First-principles data

According to LDA, AgGa2PTe2 in I-4m2 has an atomic volume of 25.9 Å³/atom.
According to MACE-MPA-0+D3(BJ) (machine-learned potential), InSbSe3 in Cmc21 (-3% uniaxial strain along [100]) has a wavenumber of the lowest-lying optical phonon at the Brillouin zone centre (negative if imaginary) of 26.84 1/cm.
According to HSE06, molybdenum trisulfide (MoS3) in Imma (+2% biaxial strain parallel to (001), zero out-of-plane strain) has a wavenumber of the lowest-lying optical phonon at the Brillouin zone centre (negative if imaginary) of -283.1 1/cm.
At the PBEsol level, NaIn3P2Te2 in P-4m2 (remark: doubtful: the cell is unstable against strain in DFT) shows a C11 of 72.67 GPa, a C12 of 14.51 GPa, a C13 of 28.74 GPa, a C33 of 57.25 GPa and a C44 of -6.49 GPa.
At the r²SCAN+SOC level, HfGa3 in Fmmm shows a calculated energy band gap of 0.00 eV.
According to HSE12s, NaLaSn2O6 in R3 (lattice fixed to that of NaLaTi2O6) has a calculated smallest direct gap of 5.992 eV.
At the EAM (force field) level, gold (Au) shows an atomic volume of 16.9 Å³/atom. Experimentally, Au (Fm-3m) has a volume of 16.96 Å³/atom (diffraction).
According to r²SCAN+D3(BJ), silicon phosphide (SiP) in R3m has an atomic volume of 20.3 Å³/atom. Experiment gives SiP (Cmc21) a volume of 20.64 Å³/atom (293 K, diffraction).
At the PET-OMAD-S (machine-learned potential) level, TaNbCo4Al6 in I4/mmm (ε_biax = -1% in the (100) plane) shows a strain energy per atom of 2.454 meV/atom and a mean in-plane stress (negative in compression) of -3.111 GPa.
According to PBEsol, In3AlSb3As in Cm (-1.5% [100] uniaxial strain) has a wavenumber of the lowest-lying optical phonon at the Brillouin zone centre (negative if imaginary) of 42.17 1/cm.
At the r2SCAN level, magnesium germanium nitride (MgGeN2) in R3m shows an electron effective mass of 0.16 m0.
According to BLYP, CdZn3Ge2O8 in R-3m has an electron effective mass of 0.23 m0.